Calculated properties

r2SCAN predicts that rhombohedral Bi (R-3m) (+0.8% biaxial strain in the (11-20) plane) has an a-axis length of 4.556 Å, a lattice constant c of 12.46 Å, a D_calc of 9.357 g/cm^3, a nearest-neighbor distance averaged over all atoms of 3.073 Å, a minimum first-shell coordination distance d_min of Bi of 3.073 Å and a distance from Bi to its farthest first-shell neighbor of 3.680 Å. As measured, unstrained Bi (A7, R-3m) has a density of 9.8 g/cm³ (293 K). As measured, unstrained Bi (hexagonal axes, R-3m) has a = 4.546, c = 11.862 Å (298 K, asymmetric X-ray film method).

PBEsol gives Ca2OTe (P4/nmm) a zero-frequency electronic refractive index (directional average) of 2.415.

HSE03 gives TiTa3Nb2N6 (R32, No. 155) a calculated energy band gap of 0.0 eV.

MS1 predicts that MoCo (Pmma, No. 51) has a volume per atom of 13 A^3/atom.

PET-OMAD-S (machine-learned potential) predicts that ordered Mg0.5Zn0.5S (Pmmn, No. 59) has an E_form of -1.0 eV per atom.

r2SCAN gives MgTiCu2 (P4/mmm) a calculated energy band gap of 0.0 eV.

r2SCAN+D3(BJ) gives Sr4Ti3O10 (I4/mmm) (-1% biaxial strain in the (001) plane) an energy difference ΔE with respect to the unstrained lattice of 2.793 meV/atom and an average in-plane stress (σxx + σyy)/2 (tensile > 0) of -3.657 GPa.

r2SCAN predicts that TaRh (Pmma, No. 51) has an E_form of -0.5 eV per atom.

PBEsol+D3(BJ) gives Rb2NaAlH6 (Fm-3m, No. 225) a mh* (harmonic average over directions) of 0.944 m_e.

r2SCAN predicts that V2AlC MAX phase (-2% [11-20] uniaxial strain) has a frequency of the lowest Γ-point optical mode (negative values denote imaginary frequencies) of 111.8 cm^-1.

HSE06 gives NiPtCu2 (C2/m, No. 12) a density of states within about 0.4 eV of the Fermi energy of 0.246 states/eV per atom, a spin polarisation near the Fermi level of 3.80 % and a highest spin moment of any atom of 1.205 μ_B.

HSE06+D3 predicts that P (R-3m, No. 166) (under 6 GPa) (remark: without LO-TO splitting) has a maximum zone-center phonon frequency (no LO-TO splitting) of 624 cm^-1. As measured, P (orthorhombic A17 black phosphorus, Cmce) at ambient pressure has a highest zone-centre phonon of 467 cm⁻¹ (Raman).

HSE12s predicts that MoGaO3 (P21/m, No. 11) (remark: not the ground state) has a volume per atom of 13 A^3/atom.

r2SCAN gives Sc8S5O7 (C2, No. 5) a D_calc of 3.236 g/cm^3, a nearest-neighbor distance averaged over all atoms of 2.177 Å, an a-axis length of 9.798 Å, a unit-cell edge length b of 6.689 Å, a lattice constant c of 10.64 Å and a β (conventional cell) of 111.5 degrees.

PBEsol gives MgTl2SeSTe2 (P1, No. 1) an E_form of -0.3 eV per atom.

HSE06 gives BeTe (P42/mnm) a calculated energy band gap of 2.7 eV. Experiment gives BeTe (zincblende, F-43m) a band gap of 2.7 eV.

HSE06 gives NbCo5 (P-62m) (remark: doubtful: the cell isn't fully relaxed) a volume per atom of 12 A^3/atom.

LDA predicts that TaPt (P4/nmm, No. 129) has a volume per atom of 16 A^3/atom.

r2SCAN gives ordered Ba0.5Ca0.5 (P63/mmc, No. 194) (keeping the BaSr lattice) a basal-plane ρλ of 25.18 10⁻¹⁶ Ω m² and a ρλ product along [001] of 52.94 10⁻¹⁶ Ω m².

PET-OMat-S (machine-learned potential) gives Sc2TeSeH2 (P-6m2, No. 187) a frequency of the lowest Γ-point optical mode (negative values denote imaginary frequencies) of 118.8 cm^-1.

r2SCAN predicts that KHO (Cmc21, No. 36) has a volume per atom of 14 A^3/atom. In the lab, KHO (P21/c) shows a volume of 14.04 Å³/atom (diffraction).

HSE06 predicts that Bi2O2Se (I4/mmm) (+1% uniaxial strain along [001]) has a calculated smallest direct gap of 2.271 eV.

r2SCAN predicts that PtNi3O6 (R3, No. 146) (biaxially strained by +2% in the (0001) plane) has a highest spin moment of any atom of 1.611 μ_B, an energy difference ΔE with respect to the unstrained lattice of 8.425 meV/atom and an average in-plane stress (σxx + σyy)/2 (tensile > 0) of 6.897 GPa.

LDA gives Mo2RuIr5Al4 (I4/mmm) (+1.6% uniaxial strain along [100], other dimensions held) a density of states within about 0.4 eV of the Fermi energy of 0.334 states/eV per atom.